formula, symmetry, system, observed, method, remark, average volume per atom [Å³/atom]
NiFe, #221, at a pressure of 5 GPa, NiFe (P4/mmm) at ambient pressure: volume 11.49 Å³/atom (diffraction), revPBE, -, 11.5
Rh2Pt, R32, -, -, MACE-MPA-0 (machine-learned potential), -, 14.6
antiperovskite Ca3PbO, #221, "ε_[110] = -1%, uniaxial", unstrained Ca3PbO (Pm-3m): volume 22.77 Å³/atom (diffraction), GGA-PBEsol, -, 21.9
SiO2 (silica), #179, "ε_[0001] = -0.75%, uniaxial", unstrained SiO2 (P3221): volume 13.03 Å³/atom (diffraction), GGA-PBEsol, -, 18.2
Cs2NaBiF6, #123, -, Cs2NaBiF6 (Fm-3m): volume 19.40 Å³/atom (diffraction), AM05, -, 20.9
TaMo5, P2/m, -1.5% uniaxial strain along [010], -, LDA, -, 15.2
Bi2CdS4, #122, at a pressure of 8 GPa, -, PET-OMat-S (machine-learned potential), -, 20.4
Zn2SiGeN4, #7, (001) in-plane biaxial strain of +1%, -, GGA-PBEsol, -, 10.9
LaNi2Sn2, #129, -, -, GGA-PBE, -, 20.6
Ga2Al2N3As, Cm, -, -, GGA-PBE, -, 13.8
Pt7Si4, #44, (100) in-plane biaxial strain of +0.5%, -, GGA-PBEsol, -, 14.5
CdSiBi2, #115, -, -, LDA, -, 26.3
cubic CuRh2O4, -, (001) in-plane biaxial strain of +0.5%, "unstrained CuRh2O4 (I41/amd): volume 10.76 Å³/atom (295 K, diffraction)", MACE-MPA-0 (machine-learned potential), -, 11.4
SrAu5, #191, -, volume 21.10 Å³/atom (diffraction), GGA-PBEsol, doubtful, 20.7
wurtzite indium nitride, #186, -, volume 15.39 Å³/atom (diffraction), GGA-PBE, -, 16.1
high-temperature clinoenstatite (MgSiO3), C2/c, -, MgSiO3 (Pbca): volume 10.39 Å³/atom (diffraction), rigid-ion Morse (force field), -, 11.0
InGa3N3Sb, #25, -, -, GFN1-xTB (tight binding), -, 15.9
CsRbCu2Hf2N4, #121, (001) in-plane biaxial strain of +1%, -, GGA-PBE, -, 19.7
MgCo4O5, R3m, -, -, MACE-MPA-0 (machine-learned potential), -, 12.3
V3B4, #71, (001) in-plane biaxial strain of -0.8%, "unstrained V3B4 (Immm): volume 8.62 Å³/atom (295 K, diffraction)", GGA-PBEsol, -, 8.3
W4Se3Te5, Pm, +1.5% biaxial strain in the (001) plane, -, optB88-vdW, -, 25.8
Pd2Au3Cu2Si3, #10, "ε_[010] = +1.6%, uniaxial", -, MACE-MPA-0 (machine-learned potential), -, 15.8
NaInZr2O6, #123, -, -, GGA-PBEsol, -, 13.5
AgSbS2, R3m, -, AgSbS2 (C2/c): volume 23.17 Å³/atom (diffraction), PET-OMat-S (machine-learned potential), -, 24.2
Zr4Cr3N7, #12, "ε_[100] = -1%, uniaxial", -, MACE-MPA-0 (machine-learned potential), -, 10.7
In2PAs, #216, -, -, GFN1-xTB (tight binding), -, 27.2
HfZrNbN3, #44, -, -, PET-MAD-S 1.6 (machine-learned potential), -, 11.6
TlTi5S8, #12, (001) in-plane biaxial strain of -2.4%, -, GFN1-xTB (tight binding), -, 17.2
Ti3HfCN3, Amm2, +2.25% biaxial strain in the (100) plane, -, GGA-PBE, -, 10.7
SnGe3Te4, #65, -, -, SevenNet-0 (machine-learned potential), -, 28.5
Y2InGaO6, #187, -, -, LDA, -, 12.9
Hf2ZrTiO8, #121, "ε_[110] = +2%, uniaxial", -, r²SCAN, -, 10.9